Calculations on CuInTe2 (space group I-42d) with HSE yield a theoretical max. energy gap near E_F of 0.982 eV and a theoretical HOMO-LUMO energy gap ΔE_HL of 0.982 eV. Measurements on it find a band gap of 1.0 eV. Calculations on rhombohedral MgV2ZrO6 (space group R3) with HSE (remark: doubtful) yield a theoretical max. energy gap near E_F of 2.230 eV. Calculations on a V_Fe^0 center in cubic TaRuFeAl (space group F-43m) (supercell size: 32 atoms) with TASK (remark: doubtful: the moment doesn't fit the electron count, so bands are partly filled on this k-mesh) yield a theoretical max. energy gap near E_F of 0.371 eV and a theoretical HOMO-LUMO energy gap ΔE_HL of 0.000 eV. With DD-r2SCANH, we obtain for monoclinic ScGa3Al3N7 (space group Cm) a theoretical max. energy gap near E_F of 4.660 eV and a theoretical HOMO-LUMO energy gap ΔE_HL of 4.660 eV. Calculations on a Fe_Ti center in LiNbO3-type zinc metatitanate (space group R3c) (1-in-8 replacement) with HSE (remark: doubtful) yield a theoretical max. energy gap near E_F of 2.287 eV. Experiment gives undoped ZnTiO3 (R-3) a band gap of 3.06 eV. With B1WC, we obtain for chalcopyrite silver indium diselenide (space group I-42d) a theoretical max. energy gap near E_F of 0.932 eV and a theoretical HOMO-LUMO energy gap ΔE_HL of 0.932 eV. When it is measured, the band gap is 1.24 eV (chalcopyrite). Calculations on a V_F^0 center (site 1 of 6) in a sheet of CaSb2F12 (supercell size: 30 atoms) with GGA-PBEsol yield a theoretical max. energy gap near E_F of 2.225 eV and a theoretical HOMO-LUMO energy gap ΔE_HL of 0.744 eV. Calculations on a Br_S center (site 3 of 5) in monoclinic Pb3Zn2S5 (space group Cm) (1-in-15 replacement) with GGA-PBEsol yield a theoretical max. energy gap near E_F of 0.628 eV and a theoretical HOMO-LUMO energy gap ΔE_HL of 0.000 eV. Calculations on a Cu_Si center in hexagonal silicon dioxide (SiO2) (space group P6_322) (1-in-12 replacement) with HSE yield a theoretical max. energy gap near E_F of 5.060 eV, a theoretical HOMO-LUMO energy gap ΔE_HL of 1.823 eV, a total spin magnetic moment of the cell of 3 Bohr magnetons and a largest atomic spin magnetic moment of 1.205 Bohr magnetons. Measurements on undoped SiO2 (amorphous) find a band gap of 9.3 eV (photoconductivity). Calculations on a V_Zn^0 center (site 1 of 4) in monoclinic MgZn7O8 (space group C2) (supercell size: 32 atoms) with DD-PBE0 (remark: doubtful: the result may owe much to the strain of another method's geometry) yield a theoretical max. energy gap near E_F of 1.759 eV and a theoretical HOMO-LUMO energy gap ΔE_HL of 0.903 eV. Calculations on triclinic Cd4Zn2S5Te (space group P1) with optB86b-vdW yield a theoretical max. energy gap near E_F of 0.246 eV and a theoretical HOMO-LUMO energy gap ΔE_HL of 0.246 eV. With DSH, we obtain for a vanadium substitutional on phosphorus in orthorhombic silver tetrathiophosphate (Ag3PS4) (space group Pmn2_1) (1-in-4 replacement) a theoretical max. energy gap near E_F of 2.519 eV and a theoretical HOMO-LUMO energy gap ΔE_HL of 2.519 eV. As measured, undoped Ag3PS4 (Pmn21) has an optical gap of 2.43 eV (at room temperature, by diffuse reflectance). Calculations on a Cd_In center in rhombohedral YTl2InBr6 (space group R3) (1-in-4 replacement) with DD-r2SCANH (remark: doubtful) yield a theoretical max. energy gap near E_F of 1.863 eV. With MS0, we obtain for F substituting for O (site 3 of 4) in Li2CrO4 (space group R-3) (1 in 24) (remark: doubtful) a theoretical max. energy gap near E_F of 1.817 eV. With LAK, we obtain for a Hg_Ga center (site 1 of 3) in trigonal InGa3Te3Se (space group P3m1) (1-in-12 replacement) (remark: doubtful: the moment doesn't fit the electron count, so bands are partly filled on this k-mesh) a theoretical max. energy gap near E_F of 0.519 eV and a theoretical HOMO-LUMO energy gap ΔE_HL of 0.000 eV. Calculations on layered hexagonal MgMoN2 with DD-RSH-CAM yield a theoretical max. energy gap near E_F of 1.263 eV and a theoretical HOMO-LUMO energy gap ΔE_HL of 1.263 eV. Calculations on a neutral In interstitial in In6Ga2Se7S (space group P3m1) (48-atom cell) with HSE06+D3(BJ) yield a theoretical max. energy gap near E_F of 0.974 eV and a theoretical HOMO-LUMO energy gap ΔE_HL of 0.000 eV. Calculations on TiGeSi2O8 (space group Pm) with r²SCAN yield a theoretical max. energy gap near E_F of 1.786 eV and a theoretical HOMO-LUMO energy gap ΔE_HL of 1.786 eV. With evGW@r2SCAN, we obtain for cubic lithia (Li2O) (space group Fm-3m) a theoretical max. energy gap near E_F of 8.439 eV and a theoretical HOMO-LUMO energy gap ΔE_HL of 8.439 eV. Experiment gives it a band gap of 8.0 eV (single crystal). Calculations on an O_i^0 center in rhombohedral rubidium hexafluorobismuthate (RbBiF6) (space group R-3) (supercell size: 24 atoms) with HSE yield a theoretical max. energy gap near E_F of 3.840 eV and a theoretical HOMO-LUMO energy gap ΔE_HL of 3.840 eV. Calculations on an Al_Ga center in triclinic CrGaSe3 (space group P-1) (1-in-6 replacement) with HISS yield a theoretical max. energy gap near E_F of 1.724 eV, a theoretical HOMO-LUMO energy gap ΔE_HL of 1.724 eV, a total spin magnetic moment of the cell of 18 Bohr magnetons and a largest atomic spin magnetic moment of 3.189 Bohr magnetons. With vdW-DF-cx, we obtain for a Ga_Sn center in kesterite-type CZTSe (1-in-4 replacement) a theoretical max. energy gap near E_F of 0.307 eV and a theoretical HOMO-LUMO energy gap ΔE_HL of 0.000 eV. When undoped Cu2ZnSnSe4 (I-4) is measured, the band gap is 1.0 eV. Calculations on a V_Te^0 center (site 6 of 10) in triclinic Ge2Bi2Te5 (space group P1) (supercell size: 36 atoms) with GGA-PBEsol yield a theoretical max. energy gap near E_F of 0.261 eV and a theoretical HOMO-LUMO energy gap ΔE_HL of 0.261 eV. Calculations on a S_N center (site 1 of 2) in orthorhombic CoN2O2I (space group Pnma) (1-in-16 replacement) with r2SCAN+D3(BJ) yield a theoretical max. energy gap near E_F of 0.598 eV and a theoretical HOMO-LUMO energy gap ΔE_HL of 0.598 eV. With HSE, we obtain for a B_Si center in monoclinic NaInSi2O6 (space group C2/c) (1-in-8 replacement) a theoretical max. energy gap near E_F of 2.804 eV, a theoretical HOMO-LUMO energy gap ΔE_HL of 2.723 eV, a total spin magnetic moment of the cell of 1 Bohr magnetons and a largest atomic spin magnetic moment of 0.668 Bohr magnetons. With DD-r2SCANH, we obtain for K2NaI3 (space group Immm) a theoretical max. energy gap near E_F of 6.205 eV and a theoretical HOMO-LUMO energy gap ΔE_HL of 6.205 eV. With BEEF-vdW, we obtain for monoclinic indium vanadate (space group C2/m) a theoretical max. energy gap near E_F of 3.094 eV and a theoretical HOMO-LUMO energy gap ΔE_HL of 3.094 eV. Calculations on a neutral Ga-on-B antisite (site 2 of 3) in Ga3AlB4N8 (space group Cm) (32-atom cell) with HSE yield a theoretical max. energy gap near E_F of 3.327 eV and a theoretical HOMO-LUMO energy gap ΔE_HL of 3.327 eV. With GGA-PBEsol, we obtain for a V_Al^0 center (site 5 of 5) in monoclinic Ga2Al5P5As2 (space group Cm) (supercell size: 28 atoms) a theoretical max. energy gap near E_F of 0.994 eV and a theoretical HOMO-LUMO energy gap ΔE_HL of 0.000 eV. With HSE, we obtain for a V_N^0 center (4-fold site) in monoclinic Li4Ca3Si2N6 (space group C2/m) (supercell size: 30 atoms) a theoretical max. energy gap near E_F of 1.609 eV, a theoretical HOMO-LUMO energy gap ΔE_HL of 0.845 eV, a total spin magnetic moment of the cell of 1 Bohr magnetons and a largest atomic spin magnetic moment of 0.072 Bohr magnetons. Calculations on As substituting for N (site 3 of 3) in Ga4Al2N5P (space group R3) (1 in 10) with HSE yield a theoretical max. energy gap near E_F of 1.544 eV and a theoretical HOMO-LUMO energy gap ΔE_HL of 1.544 eV. With PBEsol0, we obtain for hexagonal WMoS3Se (space group P-6m2) a theoretical max. energy gap near E_F of 1.494 eV and a theoretical HOMO-LUMO energy gap ΔE_HL of 1.494 eV.